First-principles data

compound & symmetry & case & method & result & lab value \\
\hline
hexagonal Sr4Ag3As4 & P63/mmc, hexagonal & - & r2SCAN meta-GGA & K0 50 GPa & - \\
tetragonal AcBiO2Te & I4mm, tetragonal & - & r2SCAN+rVV10 & hydrogenic donor ionization energy ED 0.3 meV; effective Bohr radius of a hydrogenic donor 217.9 Å; static dielectric constant for point-charge screening 141.1 & - \\
Sc17TaMo2TcO36 & P1 & - & r2SCAN meta-GGA & ΔEf -3.4 eV atom⁻¹ & - \\
tetragonal Ti7Ta2Pd11 & P4mm, tetragonal & spin polarisation off & r2SCAN meta-GGA & density 9.85 g/cm3; E_coh 5.22 eV atom⁻¹; DOS at the Fermi level 0.578 per eV per atom & - \\
orthorhombic CaGeSiO5 & P212121, orthorhombic & - & r2SCAN meta-GGA & ΔEf -2.7 eV atom⁻¹ & - \\
tetragonal HgZn2BeTe4 & P-4m2, tetragonal & - & r2SCAN+rVV10 & shear modulus 23 GPa; modulus of elasticity 61 GPa & - \\
triclinic Y2(O2)3 & P-1, triclinic & - & r2SCAN meta-GGA & volume 11 Å^3/atom & - \\
triclinic In2SiO5 & P-1, triclinic & - & HSE06 hybrid DFT & computed Eg (direct) 4.25 eV; computed band gap in the presence of spin-orbit coupling 4.17 eV & - \\
trigonal ordered Cd0.75Zn0.25Te & P3m1, trigonal & (10-10) facet & r2SCAN+rVV10 & E_surf 0.3 J/m2 & - \\
monoclinic Hf6O11S & P21/c, monoclinic & - & r2SCAN meta-GGA & weighted surface energy γ̄ (Wulff shape) 0.97 J/m2; dominant facet family's share of the equilibrium crystal shape (ECS) area 56 %; flatness of the minimum-surface-energy crystal shape 2.62; equilibrium crystal shape (ECS) elongation 1.08; sphericity of the equilibrium crystal shape 0.76; energy of formation for a particle 5 nanometres in size -3.495 eV atom⁻¹ & - \\
cubic silver molybdate & Fd-3m, cubic & - & r2SCAN+U+rVV10 & computed band gap 2.3 eV & optical gap = 3.38 eV (the highest of five samples, the lowest being 3.30 eV, at an unstated temperature, by diffuse reflectance, on a powder) \\
tetragonal Fe3Zn & P42/mcm, tetragonal & - & r2SCAN meta-GGA & ΔEf 0.0 eV atom⁻¹ & - \\
monoclinic titanyl sulfate & C2/c, monoclinic & - & r2SCAN meta-GGA & ΔEf -2.2 eV atom⁻¹ & TiO(SO4) (phase not stated): formation enthalpy = -1637 kJ/mol (298 K) \\
tetragonal BaZn3O4 & I-42m, tetragonal & - & r2SCAN+rVV10 & volume 14 Å^3/atom & - \\
orthorhombic W6AlGe & Pmma, orthorhombic & (001) facet & the study of adsorption in HSE06+D4 (starting from r2SCAN's structures) & ΔE_H* (HSE06+D4) -0.69 eV & - \\
tetragonal Zr2O3Te & P4/nmm, tetragonal & - & r2SCAN+rVV10 & volume 15 Å^3/atom & - \\